Simulation summary

We ran DFT-PBEsol on cubic ordered Sn₀.₁₂₅Si₀.₈₇₅ (space group #215) (+1.5% uniaxial strain along [110]) (remark: without LO-TO splitting) and found that its highest zone-center phonon is 471 cm⁻¹.
When tetragonal Ag1 Cl1 Se1 Sr1 (space group #129) is calculated with PET-MAD-S 1.6 (machine-learned potential) (remark: without LO-TO splitting), the highest zone-center phonon is 255 cm⁻¹.
We ran vdW-DF-C09 on trigonal Pb1 Si3 (space group #156) (remark: without LO-TO splitting) and found that its highest zone-center phonon is 442 cm⁻¹.
When tetragonal ordered Ge₀.₇₅Si₀.₂₅ (space group #115) (-3% biaxial strain in the (100) plane, other dimensions held) is calculated with PET-MAD-S 1.6 (machine-learned potential) (remark: without LO-TO splitting), the highest zone-center phonon is 427 cm⁻¹.
We ran MACE-MPA-0 (machine-learned potential) on trigonal C7 Ge1 Si7 Sn1 (space group #156) (remark: without LO-TO splitting) and found that its highest zone-center phonon is 828 cm⁻¹.
When rhombohedral ordered NiGe₀.₂₅Si₀.₇₅ (space group #146) is calculated with MACE-MPA-0 (machine-learned potential) (remark: without LO-TO splitting), the highest zone-center phonon is 351 cm⁻¹.
We ran MACE-MPA-0 (machine-learned potential) on sinoite (disilicon dinitride oxide) (remark: without LO-TO splitting) and found that its highest zone-center phonon is 1030 cm⁻¹.
We ran DFT-PBE on zincblende zinc telluride (+1.5% uniaxial strain along [110]) (remark: without LO-TO splitting) and found that its highest zone-center phonon is 168 cm⁻¹. As measured, unstrained ZnTe (zinc blende, F-43m) has a highest zone-centre phonon of 177 cm⁻¹ (single crystal, 300 K, off-resonance Raman).
We ran RPBE on monoclinic KO₃Cl (space group #11) (remark: without LO-TO splitting) and found that its highest zone-center phonon is 929 cm⁻¹. When KO3Cl (P21/m) is measured, the highest zone-centre phonon is 982 cm⁻¹ (Raman).
We ran DFT-PBEsol on Ge2SSe (space group R-3m) (at 0.5 GPa) (remark: without LO-TO splitting) and found that its highest zone-center phonon is 200 cm⁻¹.
When orthorhombic Mo1 S8 Ta2 Ti1 (space group #25) is calculated with optB88-vdW (remark: without LO-TO splitting), the highest zone-center phonon is 396 cm⁻¹.
We ran SevenNet-l3i5 (machine-learned potential) on tetragonal Al3 N3 O4 Ti2 (space group #119) (remark: without LO-TO splitting) and found that its highest zone-center phonon is 942 cm⁻¹.
When monoclinic Al1 Bi1 S3 (space group #11) is calculated with PET-OMat-S (machine-learned potential) (remark: without LO-TO splitting), the highest zone-center phonon is 408 cm⁻¹.
We ran PBE+D3(BJ) on FeOCl-type titanium nitride bromide (-4.5% uniaxial strain along [001]) (remark: without LO-TO splitting) and found that its highest zone-center phonon is 635 cm⁻¹.
We ran MACE-MPA-0+D3(BJ) (machine-learned potential) on trigonal ordered GaTe₀.₅Se₀.₅ (space group #164) (+1.5% uniaxial strain along [1-100]) (remark: without LO-TO splitting) and found that its highest zone-center phonon is 269 cm⁻¹.
We ran DFT-PBE on a sheet of GeSe (remark: without LO-TO splitting) and found that its highest zone-center phonon is 232 cm⁻¹.
When Na2TaNbO6 (space group R3) (-0.75% biaxial strain in the (0001) plane) is calculated with DFT-PBE (remark: without LO-TO splitting), the highest zone-center phonon is 773 cm⁻¹.
When wurtzite indium nitride (space group #186) (at 4.5 GPa) is calculated with DFT-PBEsol (remark: without LO-TO splitting), the highest zone-center phonon is 586 cm⁻¹. When InN (F-43m) is measured, the highest zone-centre phonon is 457 cm⁻¹ (film, Raman scattering).
We ran DFT-PBE on hexagonal potassium carbonate (-3% uniaxial strain along [0001]) (remark: without LO-TO splitting) and found that its highest zone-center phonon is 1375 cm⁻¹.
When GaInO₃ II is calculated with DFT-PBEsol (remark: without LO-TO splitting), the highest zone-center phonon is 648 cm⁻¹.
When orthorhombic Cd1 Hg4 S1 Te4 (space group #44) is calculated with Stillinger-Weber (force field) (remark: without LO-TO splitting), the highest zone-center phonon is 341 cm⁻¹.
When monoclinic Co1 Fe1 Ni2 (space group #8) is calculated with MEAM (force field) (remark: without LO-TO splitting), the highest zone-center phonon is 308 cm⁻¹.
We ran DFT-PBEsol on tetragonal Pb1 S2 Sn1 (space group #123) (+3% shear strain between [110] and [001]) (remark: without LO-TO splitting) and found that its highest zone-center phonon is 146 cm⁻¹.
We ran GFN1-xTB (tight binding) on fluorite-type CoSi2 (space group Fm-3m) (+1% uniaxial strain along [111], other dimensions held) (remark: without LO-TO splitting) and found that its highest zone-center phonon is 328 cm⁻¹.